DFT results

- AuMg2GaO4 (I-42m), same cell size and shape as AgMg2GaO4: optPBE-vdW DOS near E_F (about ±0.2 eV) 0.141 states/eV per atom
- delafossite PdCoO2 (R-3m), +1% uniaxial strain parallel to [0001]: r2SCAN meta-GGA DOS near E_F (about ±0.2 eV) 0.128 states/eV per atom, intraband plasma frequency ω_p (isotropic average) 3.699 eV, basal-plane Drude plasma energy ħω_p 4.527 eV, orientationally averaged ρλ figure of merit 23.32 10⁻¹⁶ Ω m², bulk resistivity × MFP, basal plane 15.57 10⁻¹⁶ Ω m², E(ε) − E(0) 1.602 meV atom⁻¹; vs measured: PdCoO2 (R-3m): plasma energy 0.285 eV (along c, at room temperature, from a fit to reflectance spectra, on a single crystal); unstrained PdCoO2 (R-3m): plasma energy 4.09 eV (single crystal, in the basal plane, Drude fit to the optical conductivity)
- VMnGa (I4mm): optB88-vdW DOS near E_F (about ±0.2 eV) 1.058 states/eV per atom, mean Fermi speed 2.087 10⁵ m/s
- NaTiSe2 (I-4m2): GGA-PBEsol DOS near E_F (about ±0.2 eV) 0.568 states/eV per atom, mean Fermi speed 2.013 10⁵ m/s, degree of spin polarisation around E_F 61.78 %, isotropic shear modulus μ (Hill approximation) 7.33 GPa, VRH Young's modulus 20.57 GPa, C11 59.38 GPa
- MgHfGa2 (P4/mmm): HSE06 hybrid DFT DOS near E_F (about ±0.2 eV) 0.250 states/eV per atom, mean Fermi speed 9.457 10⁵ m/s
- PbSi3CGe3 (Amm2), ε_biax = +2.25% in the (010) plane, all other strains zero: HSE06 hybrid DFT DOS near E_F (about ±0.2 eV) 0.212 states/eV per atom, E(ε) − E(0) 9.100 meV atom⁻¹, mean biaxial stress (tension positive) 3.198 GPa
- Nb3Cr (Immm): MS-PBEl DOS near E_F (about ±0.2 eV) 1.040 states/eV per atom, mean Fermi speed 4.061 10⁵ m/s
- MoCo2 (Immm), (001)-plane biaxial strain: +1%: GGA-PBEsol DOS near E_F (about ±0.2 eV) 1.302 states/eV per atom, mean Fermi speed 2.774 10⁵ m/s, degree of spin polarisation around E_F -35.46 %, largest local spin magnetic moment μ_spin 0.606 Bohr magnetons, E(ε) − E(0) 3.545 meV atom⁻¹, mean biaxial stress (tension positive) 4.740 GPa